Computed values

| crystal | space group | case | functional | remark | result | observed |
|---|---|---|---|---|---|---|
| alpha-Si₃N₄ | No. 159 | - | DFT-PBEsol | doubtful | direction-averaged hole mass mh (harmonic mean) 1.372 m_0 | - |
| Sn₃Si₂ | No. 8 | - | SevenNet-0 (machine-learned potential) | - | lowest zone-center optical phonon frequency (negative if imaginary) 46.46 cm-1 | - |
| SrHgPCl | No. 25 | - | DFT-PBE | - | cell volume per atom 29 Å³ per atom | - |
| h-BN | - | - | rev-vdW-DF2 | doubtful | direction-averaged hole mass mh (harmonic mean) 0.931 m_0 | - |
| Li₂TaNbO₆ | No. 146 | +2.4% uniaxial strain along [11-20] | DFT-PBEsol | - | mean strain normal to the load axis -0.465 % | - |
| 2H-WSe2 | P63/mmc | +4.5% biaxial strain in the (0001) plane, other dimensions held | PBE+D3(BJ) | doubtful | static dielectric constant κ 14 | unstrained WSe2 (P63/mmc): static permittivity 16 (in the basal plane) |
| WCrO₆ | No. 65 | - | DFT-r2SCAN | - | formation enthalpy -1.7 eV per atom | - |
| Pb₃HfTi₂O₉ | No. 123 | - | DFT-PBE | - | me* 0.75 m_0 | - |
| AlIn₂GaN₂As₂ | No. 3 | +1.6% uniaxial strain along [010] | MACE-MPA-0 (machine-learned potential) | - | cell volume per atom 19 Å³ per atom | - |
| RbLaMn₄As₄ | No. 12 | +2.25% shear strain between [010] and [001] | MACE-MPA-0 (machine-learned potential) | - | E_strain 1.292 meV/atom; shear stress 0.938 GPa | - |
| W₂MoN₃ | No. 44 | - | SevenNet-0 (machine-learned potential) | - | formation enthalpy -0.3 eV per atom | - |
| Ta₂Nb₂Se₅Te₃ | No. 156 | - | PBE+D3(BJ) | doubtful | density of states N(E) averaged over approximately EF ± 0.4 eV 0.779 states/eV per atom | - |
| MgTiGeO₅ | No. 38 | - | SevenNet-l3i5 (machine-learned potential) | - | cell volume per atom 11 Å³ per atom | - |
| RbGeBr2I | P4/mmm | at 4 GPa | PET-MAD-S 1.6 (machine-learned potential) | - | cell volume per atom 32 Å³ per atom | - |
| TiNbMo₂ | No. 44 | -1.6% uniaxial strain along [100] | DFT-PBE | - | density of states N(E) averaged over approximately EF ± 0.2 eV 0.847 states/eV per atom; average band velocity magnitude at EF 4.364 10⁵ m/s; E_strain 2.951 meV/atom; axial stress under uniaxial loading (tensile positive) -4.012 GPa | - |
| CdZnGa4O8 | F-43m | - | SevenNet-l3i5 (machine-learned potential) | - | bulk elastic modulus 164 GPa | - |
| In₅AlAs₄N₂ | No. 25 | - | DFT-r2SCAN | - | density of states N(E) averaged over approximately EF ± 0.4 eV 0.045 states/eV per atom | - |
| YTe | P-6m2 | - | SCAN | doubtful: it includes the strain energy of another functional's geometry | formation enthalpy -1.4 eV per atom | - |
| Li₆O₂ClBr | No. 123 | +2.4% uniaxial strain along [001] | PBEsol+D3(BJ) | - | cell volume per atom 12 Å³ per atom | - |
| cubic perovskite SrZrO₃ | - | - | DFT-PBEsol | - | theoretical density 5.333 g cm⁻³; average nearest-neighbor distance ⟨dNN⟩ 2.238 angstrom; lattice parameter a 4.134 angstrom; mean bond length between the Sr site and its 12 nearest neighbours 2.923 angstrom | density 5.48 g/cm³ (cubic perovskite, pycnometry), a = 4.154 Å (cubic perovskite) |
| CdZnSSe | No. 156 | +2% biaxial strain in the (0001) plane | HSE06@PBE | - | calculated minimum direct band gap 1.474 eV | Cd0.5Zn0.5S0.5Se0.5 (wurtzite, P63mc): band gap 2.43 eV (film, 300 K, optical transmission) |
| Sc2BN3 | P3m1 | - | DFT-r2SCAN | - | direction-averaged hole mass mh (harmonic mean) 1.916 m_0 | - |
| Ga₄HfO₈ | No. 12 | - | PBE0@PBE | - | calculated E_gap 5.4 eV | - |
| MgAgZn₂ | No. 225 | at 4 GPa | DFT-PBEsol | - | cell volume per atom 15 Å³ per atom | - |
| Nb₂S₃Se | No. 156 | - | DFT-PBE | - | density of states N(E) averaged over approximately EF ± 0.2 eV 0.868 states/eV per atom | - |
| Sc₂Co₃Si | No. 194 | - | DFT-PBE | - | cell volume per atom 14 Å³ per atom | volume 13.96 Å³/atom (diffraction) |
| wurtzite ZnSe | - | - | GW (G₀W₀@PBE) | - | calculated minimum direct band gap 2.655 eV | band gap 2.8 eV (wurtzite, 0 K, direct) |
| ZnSnO₂ | - | sheet | DFT-PBE | doubtful | ionization potential (IP) 5.1 eV | - |
| HfZrO₄ | No. 115 | -0.5% uniaxial strain along [001] | PET-OMAD-S (machine-learned potential) | - | lowest zone-center optical phonon frequency (negative if imaginary) 102.1 cm-1 | - |
| Zn2Al5 | C2/m | +3% biaxial strain in the (001) plane, other dimensions held | MACE-MPA-0 (machine-learned potential) | - | E_strain 13.81 meV/atom; mean in-plane stress (negative in compression) 4.248 GPa | - |
| GaAlNAs | No. 25 | +1.5% uniaxial strain along [100] | DFT-PBE | - | E_strain 1.107 meV/atom; axial stress under uniaxial loading (tensile positive) 1.527 GPa | - |
| Hf₄Zr₃N₇ | No. 166 | - | DFT-PBEsol | - | formation enthalpy -2.0 eV per atom | - |